Formula; Symmetry; Case; Functional; Mean atomic volume [A^3/atom]; experimental value
Fe₄CdB₄Pb; Cmmm; -; PBE; 11.2; -
Fe₂Co₃Ni₃; Pmmm; +2.4% uniaxial strain along [100]; PBE; 11.1; -
CuPt-ordered Ga2PAs; R3m; -; PW91; 22.5; -
InGaAlN₃; P3m1; at 3 GPa; PBE; 12.5; -
Ca₂HfZrS₆; R3; at 2 GPa; PBE; 23.3; -
WMo₆C₇; P6̄m2; at 4 GPa; PBEsol; 10.1; -
Cs₃Bi; Fm3̄m; at 2 GPa; MACE-MPA-0+D3(BJ) (machine-learned potential); 43.0; -
Nb₃CN₂; Pmmn; -; SCAN; 11.1; -
HfZrO4; P-4m2; -0.8% biaxial strain in the (110) plane; PET-OMAD-S (machine-learned potential); 10.8; -
Mg₂LaTaO₆; R3̄; -; MACE-MPA-0+D3(BJ) (machine-learned potential); 12.9; -
Pb₂ZrTiO₆; Pmm2; +1.5% biaxial strain in the (001) plane; PBEsol; 13.6; -
RhCo; Pm3̄m; -; PBE; 13.1; -
Pt2SSe3; P3m1; -; PBE+D3(BJ); 19.1; -
wurtzite GaP; P63mc; -; AM05; 20.5; GaP (F-43m): volume = 20.24 Å³/atom (diffraction)
cubic AlN; F4̄3m; +2% biaxial strain in the (111) plane; r2SCAN; 10.8; unstrained AlN (P63mc): volume = 10.43 Å³/atom (diffraction)
CsCl-type TlBr; Pm-3m; -; PET-OMat-S (machine-learned potential); 33.3; volume = 31.52 Å³/atom (diffraction)
BaSrHfTiO₆; F4̄3m; -0.75% biaxial strain in the (001) plane; WC; 13.0; -
Nb₃WO₈; Cmmm; at 6 GPa; PBEsol; 11.2; -
rhombohedral WS₂; -; -; LDA; 17.0; volume = 17.74 Å³/atom (diffraction)
PtNi₃; C2/m; no spin; PBE; 12.2; -
Mn₅CdSe; P4/mmm; -0.8% biaxial strain in the (001) plane; PET-OMat-S (machine-learned potential); 15.9; -
InGaSb₂; P3m1; -; PBE; 33.6; -
TlSe; F-43m; -; r2SCAN; 36.7; TlSe (I4/mcm): volume = 28.02 Å³/atom (diffraction)
BiRuO₃; R3m; -; PET-OMat-S (machine-learned potential); 13.4; -
Al₄Se₃S; P3m1; -; PBE+D3(BJ); 23.7; -
high-temperature clinoenstatite (MgSiO₃); C2/c; +1% uniaxial strain along [001]; PBE; 11.3; unstrained MgSiO3 (Pbca): volume = 10.43 Å³/atom (diffraction)
WMoO₆; P4mm; +1.6% uniaxial strain along [100]; PBEsol; 14.0; -
ScInAlN₃; P3m1; -; PBE; 11.0; -
HgZn3Se2Te2; Pm; -; MACE-MPA-0 (machine-learned potential); 28.2; -
Zn₂As₂O₇; C2/m; -; PET-MAD-S 1.6 (machine-learned potential); 11.8; Zn2As2O7 (C2/c): volume = 12.13 Å³/atom (240 K, diffraction)
TlInAsBr; Fmmm; -1% biaxial strain in the (100) plane; PBE; 31.1; -
HfZrS₄; P3̄m1; +1.6% biaxial strain in the (0001) plane; MACE-MPA-0+D3(BJ) (machine-learned potential); 22.3; -